DFT results

1. trigonal Hg6S3Se2Te (space group P31m, trigonal), using the Cd6S3Se2Te cell parameters: M06-2X calculated lowest direct bandgap 2.419 eV
2. monoclinic H2Pb2SOI2 (space group Cm, monoclinic): rVV10 calculated lowest direct bandgap 1.796 eV
3. tetragonal Zn2GeO4 (space group I-42m, tetragonal), using the Zn2SiO4 cell parameters: HSEsol calculated lowest direct bandgap 3.954 eV; vs measured: unstrained Zn2GeO4 (R-3): band gap 4.68 eV
4. orthorhombic KCuSe (space group Cmcm, orthorhombic), using the KCuS cell parameters: HSE03 calculated lowest direct bandgap 2.790 eV
5. tetragonal Ge5Si (space group I-4m2, tetragonal): hybrid DFT (HSE06) calculated lowest direct bandgap 1.110 eV
6. orthorhombic CClN (space group Pmmn, orthorhombic), P = 6 GPa: rMGGAC calculated lowest direct bandgap 6.346 eV
7. Pb2SnBr6 (space group R-3m), at 4 GPa: DFT-LDA calculated lowest direct bandgap 1.575 eV
8. rhombohedral ZnTe (space group R3m, rhombohedral): HISS+SOC calculated lowest direct bandgap 2.319 eV; vs measured: ZnTe (sphalerite, F-43m): band gap 2.25 eV (at Γ)
9. rhombohedral ordered Mg0.6Zn0.4S0.6Se0.4 (space group R3m, rhombohedral), under uniaxial strain of -2.25% in the [1-100] direction, other dimensions fixed: hybrid DFT (HSE06) calculated lowest direct bandgap 3.173 eV
10. tetragonal KMgBi (space group P4/nmm, tetragonal), P = 8 GPa: MN15-L calculated lowest direct bandgap 1.316 eV; vs measured: KMgBi (P4/nmm) at ambient pressure: band gap 0.02 eV (single crystal, 5.2 K, scanning tunnelling spectroscopy)
11. orthorhombic Si2CN4 (space group Aea2, orthorhombic), -1.2% uniaxial strain parallel to [100]: HISS calculated lowest direct bandgap 6.607 eV, strain energy per atom 0.939 meV/atom, stress along the uniaxial loading direction (positive for tension) -1.935 GPa
12. rhombohedral LiH (space group R3m, rhombohedral), under biaxial strain of -1.5% in the (0001) plane: hybrid DFT (HSE06) calculated lowest direct bandgap 4.262 eV, strain energy per atom 1.321 meV/atom, avg. in-plane stress (+ = tension) -1.801 GPa